First-principles data

1. AgBSe2 in No. 9, under an applied pressure of 4 GPa: PET-MAD-S 1.6 (machine-learned potential) volume 20.3 Å3/atom
2. Ta3VW4 in P4/mmm: PET-OMAD-S (machine-learned potential) volume 16.0 Å3/atom
3. CsK4CuO2Se in P4/mmm, -1.5% uniaxial strain along [001]: DFT-PBEsol volume 28.2 Å3/atom
4. CPb3 in No. 156: DFT-PBEsol volume 26.1 Å3/atom
5. Ni3Sb in No. 194: r²SCAN-L volume 12.8 Å3/atom [experimental value: Ni3Sb (Pmmn): volume = 13.02 Å³/atom (diffraction)]
6. Ga3InAsN3 in No. 6: DFT-PBEsol volume 14.7 Å3/atom
7. infinite-layer barium cuprate: r²SCAN+D3(BJ) volume 14.9 Å3/atom
8. dolomite-type BaB2TiO6 in R-3: PET-MAD-S 1.6 (machine-learned potential) volume 12.0 Å3/atom [experimental value: volume = 11.92 Å³/atom (diffraction)]
9. Sn4HgSeTe4 in No. 107: PET-OMAD-S (machine-learned potential) volume 29.2 Å3/atom
10. Al2BaSe2Te2 in No. 66: r²SCAN+D4+SOC volume 32.4 Å3/atom
11. bismuth antimonate in No. 8: DFT-r2SCAN volume 15.0 Å3/atom [experimental value: BiSbO4 (C2/c): volume = 12.86 Å³/atom (293 K, diffraction)]
12. ordered Al0.4In0.6N in No. 44: PET-OMAD-S (machine-learned potential) volume 13.3 Å3/atom
13. Pt2Ge2TeS in No. 4, under an applied pressure of 10 GPa: PET-OMAD-S (machine-learned potential) volume 17.5 Å3/atom
14. ZrSi5C4Ge2 in P3m1: DFT-HSE06 volume 14.1 Å3/atom
15. SnTaV2 in No. 63: DFT-HSE06 volume 16.1 Å3/atom
16. Mg2Hg2Sr3P4 in No. 164: DFT (LDA) volume 23.3 Å3/atom